DFT results

Al3 As3 In1 Sb1 (Pm, No. 6) by HSE06 (remark: without LO-TO splitting) → top zone-centre optical mode 357 cm-1
Hf2WN3 (Immm) by r²SCAN (remark: without LO-TO splitting) → top zone-centre optical mode 546 cm-1
Pb1 Te2 (I4/mcm, No. 140) by N12 (remark: without LO-TO splitting) → top zone-centre optical mode 173 cm-1
WZ InP, -2.4% biaxial strain in the (11-20) plane by PBEsol (remark: without LO-TO splitting) → top zone-centre optical mode 342 cm-1; vs observed: unstrained InP (zinc blende, F-43m): highest zone-centre phonon = 302 cm⁻¹ (confocal micro-Raman)
Ca1 S2 Sn1 (P4/mmm, No. 123) by vdW-DF3-opt2 (remark: without LO-TO splitting) → top zone-centre optical mode 227 cm-1
Bi1 F2 Sr2 (I4/mmm, No. 139) by PBEsol (remark: without LO-TO splitting) → top zone-centre optical mode 301 cm-1
TaRhIrAl (Pmmm) by HSE06 (remark: without LO-TO splitting) → top zone-centre optical mode 322 cm-1
Fe2 Pt1 (Cmmm, No. 65), on the lattice of Fe2Co by MACE-MPA-0 (machine-learned potential) (remark: without LO-TO splitting) → top zone-centre optical mode 328 cm-1